Simulation summary

We ran r2SCAN on wurtzite-derived Mg2SbN3 (Cmc21) and found that its volume is 13.5 Å³/atom.

When cubic radium lead oxide (RaPbO₃) (Pm-3m) is calculated with r2SCAN+rVV10, the volume is 16.1 Å³/atom.

Measurements on RbLiO (Pnma) find a volume of 17.11 Å³/atom (diffraction). When RbLiO (Pnma) is calculated with r2SCAN, the volume is 16.9 Å³/atom.

When orthorhombic CuNi₂SSi₅Y₃ (Pmmn) is calculated with r2SCAN, the volume is 16.5 Å³/atom.

We ran r2SCAN on Zr2CrAl3 (R-3m) and found that its volume is 17.7 Å³/atom.

We ran r2SCAN+rVV10 on orthorhombic Cs₄SeTe₃ (Pbam) and found that its volume is 42.0 Å³/atom.

We ran r2SCAN on rhombohedral calcium hafnium oxide (R-3) and found that its volume is 13.5 Å³/atom.

When tetragonal Ga₃Si₅Te₈Zr₈ (P-4m2) is calculated with r2SCAN, the volume is 23.3 Å³/atom.

When triclinic Ag₃₂HN₁₅O₁₆S₈ (P1) is calculated with r2SCANh, the volume is 15.1 Å³/atom.

We ran r2SCAN on orthorhombic lithium nitridoferrate(III) (Ibam) and found that its volume is 9.2 Å³/atom.

We ran r2SCAN on tetragonal intermetallic Mn₂Pb (I4/mmm) and found that its volume is 20.2 Å³/atom.

We ran r2SCAN+rVV10 on tetragonal FInRa₂Sb₂ (P-4m2) and found that its volume is 32.8 Å³/atom.

We ran HSEsol on rhombohedral barium lead telluride (BaPbTe₂) (R-3m) and found that its volume is 37.8 Å³/atom.

We ran r2SCAN on trigonal cadmium tantalum oxide (Cd₄Ta₂O₉) (P-3c1) and found that its volume is 13.1 Å³/atom.

When monoclinic zirconium tin ruthenium oxide (Zr₂₄Sn₇RuO₆₄) (Cm) is calculated with r2SCAN, the volume is 11.2 Å³/atom.

Experimentally, ZrSiSe (P4/nmm) has a volume of 18.30 Å³/atom (diffraction). When tetragonal zirconium silicon selenide (P4/nmm) is calculated with PBEsol, the volume is 18.0 Å³/atom.

When Ba3CaLa2Fe6O16 (P4mm) is calculated with r2SCAN+U, the volume is 13.1 Å³/atom.

We ran r2SCAN on GaSbO4 (P21/c) and found that its volume is 10.9 Å³/atom.

When Co2Sn5 (C2/c) is calculated with r2SCAN, the volume is 19.9 Å³/atom.

We ran r2SCAN+rVV10 on trigonal CsS₆Se₁₂Sn₉ (P-3m1) and found that its volume is 35.3 Å³/atom.

We ran r2SCAN+rVV10 on tetragonal sodium zinc nitride (NaZnN) (I4/mmm) and found that its volume is 16.8 Å³/atom.

When orthorhombic As₄Cs₂In₂K₂Mg (Pccm) is calculated with r2SCAN, the volume is 33.8 Å³/atom.

When trigonal magnesium manganese tantalum oxide (Mg₂Mn₂Ta₂O₉) (P-3c1) is calculated with HSE06, the volume is 11.3 Å³/atom.

When orthorhombic barium indium niobium oxide (Ba₂InNb₃O₁₀) (Amm2) is calculated with r2SCAN, the volume is 15.5 Å³/atom.